Calculated properties

Sc5GaN6 [C2/m] / PET-OMat-S (machine-learned potential) / V/N: 11 Å3/atom
HfNbIr2O8 [C2/m], +1% uniaxial strain along [001] / DFT-PBE / V/N: 12 Å3/atom
ordered W0.5Mo0.5STe [P-6m2] / PBE+D3(BJ) (remark: without LO-TO splitting) / highest Γ-point phonon frequency: 405 1/cm
potassium antimonide [P63/mmc], +2% biaxial strain in the (0001) plane / SevenNet-l3i5 (machine-learned potential) / V/N: 46 Å3/atom [experiment: unstrained K3Sb (P63/mmc): volume 42.02 Å³/atom (diffraction)]
ordered Hf0.5Zr0.5B [P4/mmm] / LAK / heat of formation: -0.4 eV per atom
IGZO [R3m], -0.75% biaxial strain in the (0001) plane / DFT-PBE / CBM effective mass: 0.18 m₀ [experiment: unstrained InGaZnO4 (R-3m): electron mass 0.2 m_e (Seebeck coefficient against carrier density)]
SnSiC2 [R3m] / DFT-PBEsol (remark: without LO-TO splitting) / highest Γ-point phonon frequency: 807 1/cm
V2O5 [Cmmm] / DFT-PBEsol / V/N: 11 Å3/atom [experiment: V2O5 (Pmmn): volume 12.80 Å³/atom (292 K, diffraction)]